DFT results

Calculations on CoWN2 in P63/mmc with r²SCAN yield a formation energy of -0.35 eV/atom. Calculations on a (10$\bar{1}$0) slab of 1:2 ordered perovskite barium zinc tantalum oxide with r²SCAN yield a surface energy of 1.11 J/m2. Calculations on interstitial H in Fe9Sn5 in P-6m2 with r²SCAN (remark: in a cell of 14 atoms) yield a binding energy of one added H atom of -0.03 eV and a volume that one added H atom takes up of 2.0 Å³. With r²SCAN, we obtain for SrBe3O4 in P6322 a volume of 10.2 Å³/atom. Experiment gives SrBe3O4 (P-62c) a volume of 10.21 Å³/atom (diffraction). With r²SCAN, we obtain for orthorhombic AuPtCo₂Ta₃ in Cmmm a shear modulus of 48 GPa and a Young's modulus of 134 GPa. Calculations on pyrochlore lanthanum dititanate with r2SCAN+U yield a density of 5.68 g/cm³ and an energy above competing phases of 53 meV/atom. Measurements on La2Ti2O7 (monoclinic layered perovskite, P21) find a density of 5.78 g/cm³ (theoretical density from unit cell). Calculations on a (110) slab of tetragonal cadmium oxyorthosilicate in P4$_2$/mcm with r²SCAN yield an ionization energy of 5.09 eV. Calculations on tetragonal Nb$_2$Hf$_3$Sb$_3$ in P4/mmm with r²SCAN yield a density of 10.27 g/cm³, an energy above competing phases of 73 meV/atom, a cohesive energy of 5.40 eV/atom and a states at Fermi level of 0.50 per eV per atom.